crystal, symmetry, case, measured, theory, result
thortveitite-type In2Ge2O7, C2/m, -, volume 12.54 Å³/atom (diffraction), r²SCANh, volume 13 Å³ per atom
Bi4AsTe7, "P-3m1, no. 164", -, -, rev-vdW-DF2, density 7.50 g/cm³; energy above competing phases 47 meV/atom; states at Fermi level 0.39 per eV per atom
aluminum monotelluride, "P6_3/mmc, no. 194", -, -, HSE06+D3, calculated band gap 1.1 eV
Cr2NiS4, "C2/m, no. 12", -, -, DFT-r2SCAN, density 4.28 g/cm³; energy above competing phases 10 meV/atom; cohesive energy 4.24 eV/atom
Ga2ZnTa, "P4/mmm, no. 123", -, -, DFT-r2SCAN, volume 15 Å³ per atom
Ba3In2O6, I4/mmm, element: O, -, "r²SCAN, harmonic", "lowest optical phonon at Γ (negative if imaginary) by r2SCAN 60 cm⁻¹; highest phonon at Γ without the LO shift by r2SCAN 566 cm⁻¹; lowest phonon among the waves that double the cell (negative if imaginary) by r2SCAN 37 cm⁻¹; most imaginary phonon (negative, or 0 if there is none) by r2SCAN 0 cm⁻¹; top of the phonon spectrum by r2SCAN 640 cm⁻¹; mean phonon frequency by r2SCAN 235 cm⁻¹"
ordered Rb0.5Na3.5CoO3, "C2/m, no. 12", -, -, r²SCAN+U, shear modulus 22 GPa; Young's modulus 58 GPa
Zr2Fe2Ca3SiO12, "I4_1/acd, no. 142", -, -, r²SCAN+U, largest atomic moment 3.78 μB; magnetisation 0.00 T; lead of parallel spins over the best other order -14 meV per magnetic atom